DFT results

As measured, Na2ZnGeO4 (Pc) has a volume of 13.26 Å³/atom (diffraction). Within r2SCAN+rVV10, monoclinic Na2ZnGeO4 in Pc, No. 7 is found to have a mean atomic volume of 13.1 Å3/atom.
Within Boltzmann equation in r2SCAN+rVV10, rhombohedral ZnAlAsS in R3m, No. 160 is found to have a relative coherence contribution to the lattice thermal conductivity at 300 K (BTE, r2SCAN) of 0.51 %, a ratio of maximum to minimum directional lattice thermal conductivity at 300 K from the Boltzmann transport equation with the r2SCAN functional of 1.05, a lowest principal lattice thermal conductivity at 300 K from the phonon Boltzmann equation with r2SCAN force constants of 18.87 W m-1 K-1, an average phonon linewidth-to-frequency ratio at 300 K from the Boltzmann transport equation with r2SCAN of 0.98 % and an average lattice thermal conductivity at 300 K from the Boltzmann transport equation with r2SCAN of 19.51 W m-1 K-1.
Within r2SCAN meta-GGA, Ca2Pt2Ga in C2/c is found to have a mean atomic volume of 21.1 Å3/atom.
cubic In3AlSb4 (indium aluminum antimonide) in P-43m, No. 215 was studied in HSEsol, where its total (electronic + ionic) dielectric constant equals 14.1.
Within r2SCAN meta-GGA, cubic V2MoRu intermetallic in Fm-3m, No. 225 is found to have a lowest principal value of ρ_e-ph at 300 K from the r2SCAN functional of 15.26 μΩ cm.
monoclinic Ca2YNbO6 (calcium yttrium niobium oxide) in P2_1/c, No. 14 was studied in r2SCAN meta-GGA, where its mean atomic volume equals 13.1 Å3/atom.
In2(CN2)3 in R-3c was studied in HSE06 hybrid DFT, where its calculated minimum direct band gap equals 3.37 eV and its calculated band gap with SOC equals 3.37 eV.
Within HSE06 hybrid DFT, Na2InTi(PO4)3 in Cc is found to have a calculated minimum direct band gap of 4.14 eV.
orthorhombic Sc2TiO5 (scandium titanium oxide) in Cmcm, No. 63 was studied in G0W0 from r2SCAN, with spin-orbit coupling where it matters, at 300 K, where its DOS mass of electrons m_de from G0W0 quasiparticle bands equals 9.94 mₑ.
Sc3Ge in P42/n was studied in r2SCAN meta-GGA (remark: the magnetic order is undecided), where its magnetic moment equals 0.37 μB per atom.
monoclinic TlUO2(HSeO3)(SeO3) in P2_1/c, No. 14 was studied in perturbation theory (r2SCAN), where its electronic contribution to the dielectric constant as entered in AMSET equals 3.5.
Within HSE06 with spin-orbit coupling where it matters, over all directions, cubic MgMo2O4 (magnesium molybdenum oxide) in Fd-3m, No. 227 (remark: without spin-orbit coupling) is found to have an effective mass of electrons of 3.77 mₑ.
orthorhombic NdCo2In intermetallic in Pmma, No. 51 was studied in r2SCAN meta-GGA (remark: 4f levels left out), where its calculated bandgap energy equals 0.00 eV.
Tb2NiSi2 in C2/m was studied in r2SCAN meta-GGA (remark: 4f moments left out), where its magnetic moment equals 0.00 μB per atom.
rhombohedral Bi3InS6 (bismuth indium sulfide) in R3m, No. 160 was studied in r2SCAN+rVV10, where its shear modulus equals 17 GPa and its Young modulus equals 43 GPa.
Within r2SCAN meta-GGA, high-temperature cubic Ni3Sn is found to have a magnetic moment of 0.00 μB per atom.
orthorhombic LuMnSi (lutetium manganese silicide) in Pnma, No. 62 was studied in r2SCAN+rVV10, where its enthalpy of formation equals -0.67 eV/atom.
hexagonal Sc5Al4 intermetallic in P6_3/mcm, No. 193 was studied in r2SCAN meta-GGA (remark: the magnetic order is undecided), where its magnetic moment equals 0.08 μB per atom.
Within r2SCAN meta-GGA, TaNi3Pt4 in I4/mmm is found to have a calculated density of 17.06 g/cm3, a decomposition energy (negative if stable) of 29 meV atom⁻¹, a cohesive energy of 5.98 eV/atom and a density of states at the Fermi energy of 0.67 per eV per atom.
tetragonal HgCd4Te5 (mercury cadmium telluride) in I-4, No. 82 was studied in r2SCAN+rVV10, where its magnetic moment equals 0.00 μB per atom.
SrNi2Si in P63/mmc was studied in r2SCAN+rVV10, where its calculated density equals 5.35 g/cm3, its decomposition energy (negative if stable) equals 11 meV atom⁻¹, its cohesive energy equals 4.63 eV/atom and its density of states at the Fermi energy equals 0.57 per eV per atom.
Within r2SCAN meta-GGA, tetragonal Ca4ZnO5 (calcium zinc oxide) in I4, No. 79 is found to have a bulk modulus of 117 GPa.
monoclinic MgBe2Te3 (magnesium beryllium telluride) in Cc, No. 9 was studied in r2SCAN meta-GGA, where its clamped-ion permittivity ε_∞ computed with the r2SCAN functional equals 6.27.
tetragonal Mg2CdZn2S5 (magnesium cadmium zinc sulfide) in I-4m2, No. 119 was studied in r2SCAN with the gap of HSE06, with independent particles, where its thin-film extinction coefficient (k) at λ = 633 nm equals 0.00 and its refractive index n of the film at 633 nm equals 2.22.